CeRuPO (P4/nmm): theory against experiment

### Lattice constant a
| source | value | notes |
|---|---|---|
| expt. | 4.027 Å | tetragonal ZrCuSiAs type, powder XRD |
| expt. | 4.026 Å | powder |
| expt. | 4.028 Å | tetragonal ZrCuSiAs type, powder X-ray diffraction |
| PBEsol | 3.971 Å | calculated |
| PBE | 4.016 Å | calculated |